ZnZrO$_3$ (zinc zirconate) [R3c] by SevenNet-l3i5 (machine-learned potential) -> polycrystalline shear modulus in the Voigt-Reuss-Hill approximation 58.39 GPa, Hill-averaged Young's modulus 154.5 GPa, C$_{11}$ 248.0 GPa, C$_{12}$ 121.2 GPa, C$_{13}$ 97.94 GPa, C$_{33}$ 193.3 GPa
FePtNi$_6$ [P4/mmm] by PET-OMat-S (machine-learned potential) -> polycrystalline shear modulus in the Voigt-Reuss-Hill approximation 89.20 GPa, Hill-averaged Young's modulus 231.9 GPa, C$_{11}$ 264.7 GPa, C$_{12}$ 157.9 GPa, C$_{13}$ 155.5 GPa, C$_{33}$ 270.1 GPa
Pb$_3$Ge$_5$ [Cm] by PET-MAD-S 1.6 (machine-learned potential) -> polycrystalline shear modulus in the Voigt-Reuss-Hill approximation 22.06 GPa, Hill-averaged Young's modulus 57.40 GPa
ordered GaP$_{0.5}$As$_{0.5}$ [P-4m2] by PET-MAD-S 1.6 (machine-learned potential) -> polycrystalline shear modulus in the Voigt-Reuss-Hill approximation 44.94 GPa, Hill-averaged Young's modulus 111.0 GPa, C$_{11}$ 138.3 GPa, C$_{12}$ 22.40 GPa, C$_{13}$ 49.36 GPa, C$_{33}$ 110.6 GPa
HfO2 [Fm-3m], on the lattice of CeO2 by PET-OMat-S (machine-learned potential) -> polycrystalline shear modulus in the Voigt-Reuss-Hill approximation 42.21 GPa, Hill-averaged Young's modulus 109.5 GPa, C$_{11}$ 327.6 GPa, C$_{12}$ -28.78 GPa, C$_{44}$ 5.89 GPa, Poisson's ratio (Hill) 0.297; vs expt.: unstrained HfO2 (P21/c): shear modulus = 109.2 GPa (powder, sonic resonance at room temperature), Young's modulus = 283.6 GPa (powder, sonic resonance at room temperature); unstrained HfO2 (phase not stated): Poisson's ratio = 0.25 (bulk value)
antifluorite potassium selenide by DFT (PBEsol) -> polycrystalline shear modulus in the Voigt-Reuss-Hill approximation 8.75 GPa, Hill-averaged Young's modulus 22.50 GPa, C$_{11}$ 30.81 GPa, C$_{12}$ 10.80 GPa, C$_{44}$ 8.00 GPa
Sr$_4$RhTaO$_8$ [C2/m] by DFT (PBEsol) -> polycrystalline shear modulus in the Voigt-Reuss-Hill approximation 75.96 GPa, Hill-averaged Young's modulus 192.7 GPa
PtCuAl$_2$ [Cm] by SevenNet-0 (machine-learned potential) -> polycrystalline shear modulus in the Voigt-Reuss-Hill approximation 27.71 GPa, Hill-averaged Young's modulus 77.87 GPa, Poisson's ratio (Hill) 0.405, longitudinal wave velocity of the polycrystalline aggregate 4.374 km s⁻¹, transverse acoustic velocity v$_T$ in polycrystalline form 1.749 km s⁻¹, θ$_D$ from the mean sound velocity 242.9 K
B1 barium selenide by DFT (r2SCAN) -> polycrystalline shear modulus in the Voigt-Reuss-Hill approximation 22.90 GPa, Hill-averaged Young's modulus 57.38 GPa, C$_{11}$ 88.08 GPa, C$_{12}$ 14.01 GPa, C$_{44}$ 16.42 GPa
KYS$_2$ [R-3m] by PET-MAD-S 1.6 (machine-learned potential) -> polycrystalline shear modulus in the Voigt-Reuss-Hill approximation 31.39 GPa, Hill-averaged Young's modulus 76.79 GPa, C$_{11}$ 98.07 GPa, C$_{12}$ 23.56 GPa, C$_{13}$ 24.72 GPa, C$_{33}$ 76.44 GPa
TiZr$_2$NbN$_4$ [Cmmm] by PET-MAD-S 1.6 (machine-learned potential) -> polycrystalline shear modulus in the Voigt-Reuss-Hill approximation 123.9 GPa, Hill-averaged Young's modulus 315.7 GPa
ordered Ta$_{0.25}$Nb$_{0.75}$N [Pmm2] by MACE-MPA-0 (machine-learned potential) -> polycrystalline shear modulus in the Voigt-Reuss-Hill approximation 151.8 GPa, Hill-averaged Young's modulus 396.8 GPa, Poisson's ratio (Hill) 0.307, longitudinal wave velocity of the polycrystalline aggregate 7.479 km s⁻¹, transverse acoustic velocity v$_T$ in polycrystalline form 3.945 km s⁻¹, θ$_D$ from the mean sound velocity 590.9 K
Ir3O8 [Cmmm] by MACE-MPA-0 (machine-learned potential) -> polycrystalline shear modulus in the Voigt-Reuss-Hill approximation 95.30 GPa, Hill-averaged Young's modulus 252.8 GPa, Poisson's ratio (Hill) 0.326, longitudinal wave velocity of the polycrystalline aggregate 6.303 km s⁻¹, transverse acoustic velocity v$_T$ in polycrystalline form 3.201 km s⁻¹, θ$_D$ from the mean sound velocity 474.1 K
Sc$_4$YAlN$_6$ [C2/m] by SevenNet-l3i5 (machine-learned potential) -> polycrystalline shear modulus in the Voigt-Reuss-Hill approximation 118.8 GPa, Hill-averaged Young's modulus 295.0 GPa, Poisson's ratio (Hill) 0.241, longitudinal wave velocity of the polycrystalline aggregate 8.787 km s⁻¹, transverse acoustic velocity v$_T$ in polycrystalline form 5.133 km s⁻¹, θ$_D$ from the mean sound velocity 747.6 K
Ta$_3$PtSi$_4$ [Pm] by MACE-MPA-0 (machine-learned potential) (remark: doubtful: it relaxed to a cell whose proportions differ from the given one's by over 8%) -> polycrystalline shear modulus in the Voigt-Reuss-Hill approximation 36.62 GPa, Hill-averaged Young's modulus 103.3 GPa
Fe2Co7Pd [P3m1] by PET-OMat-S (machine-learned potential) -> polycrystalline shear modulus in the Voigt-Reuss-Hill approximation 53.09 GPa, Hill-averaged Young's modulus 142.1 GPa, C$_{11}$ 244.0 GPa, C$_{12}$ 140.3 GPa, C$_{13}$ 73.05 GPa, C$_{33}$ 263.9 GPa